wurtzite mercury selenide by revPBE+D3(BJ) => volume 29 Å³/atom; vs experimental value: HgSe (F-43m): volume = 28.07 Å³/atom (diffraction)
cubic samarium monosulfide (space group Fm-3m), [110] axis strained uniaxially by +1% by DFT-PBEsol => volume 23 Å³/atom; vs experimental value: unstrained SmS (Fm-3m): volume = 23.15 Å³/atom (diffraction)
tetragonal scandium tantalate (space group P-4m2) by DFT (LDA) => volume 10 Å³/atom
hexagonal palladium silicide (space group P6_3/mmc), at 10 GPa by MACE-MPA-0 (machine-learned potential) => volume 14 Å³/atom; vs experimental value: Pd2Si (P-62m) at ambient pressure: volume = 13.94 Å³/atom (diffraction)
monoclinic ReMoW2Se8 (space group Pm) by DFT (LDA) => volume 20 Å³/atom
trigonal MoWN2 (space group P-3m1), (0001) in-plane biaxial strain of +1% by DFT-PBEsol => volume 10 Å³/atom
monoclinic Ga5InN6 (space group Cm), (001) in-plane biaxial strain of +3% by GFN1-xTB (tight binding) => volume 14 Å³/atom
monoclinic Al4Cu3NiTi4 (space group Pm), (001) in-plane biaxial strain of +1.5% by PET-OMat-S (machine-learned potential) => volume 15 Å³/atom
orthorhombic niobium pentoxide (space group Pmmn) by DFT-PBE => volume 14 Å³/atom; vs experimental value: Nb2O5 (C2/c): volume = 11.91 Å³/atom (diffraction)
cubic niobium (space group Im-3m) by DFT-PBEsol => volume 17 Å³/atom; vs experimental value: volume = 18.56 Å³/atom (diffraction)
rhombohedral VTi3C2N2 (space group R3m), (0001) in-plane biaxial strain of -1.5% by GFN1-xTB (tight binding) => volume 9 Å³/atom
monoclinic Bi2Y2Se3Te3 (space group Cm), (100) in-plane biaxial strain of -1.5% by r²SCAN+D3(BJ) => volume 31 Å³/atom
schafarzikite (FeSb2O4) by PET-OMat-S (machine-learned potential) => volume 17 Å³/atom; vs experimental value: volume = 15.60 Å³/atom (diffraction)
orthorhombic Al2ScLaO6 (space group Imm2), (010) in-plane biaxial strain of +3% by DFT-PBEsol => volume 11 Å³/atom
CuAu-ordered Ga2PAs by GFN1-xTB (tight binding) => volume 23 Å³/atom
monoclinic GeSi2N4 (space group P2_1/m), (001) in-plane biaxial strain of -1% by GFN1-xTB (tight binding) => volume 12 Å³/atom
B2 AlIr, at 1.5 GPa by DFT-PBEsol => volume 13 Å³/atom
clinopyroxene magnesium metagermanate by DFT-PBEsol => volume 11 Å³/atom; vs experimental value: volume = 10.88 Å³/atom (293 K, diffraction)
Pb3SnSe4 (space group P4/mmm) by DFT-PBEsol => volume 29 Å³/atom
PbSnSe2 (space group R-3m) by DFT-PBEsol => volume 28 Å³/atom
C2/c clinoferrosilite (ferrous metasilicate), ISPIN = 1 by DFT-PBEsol => volume 11 Å³/atom; vs experimental value: FeSiO3 (Pbca): volume = 10.94 Å³/atom (297 K, diffraction)
monoclinic SnMo2TiSe8 (space group C2/m) by DFT-PBEsol => volume 22 Å³/atom
tetragonal Y2InGaAs4 (space group P4/mmm) by DFT-PBEsol => volume 23 Å³/atom
monoclinic Fe4Cr (space group C2/m), [001] axis strained uniaxially by +3.6% by MEAM (force field) => volume 12 Å³/atom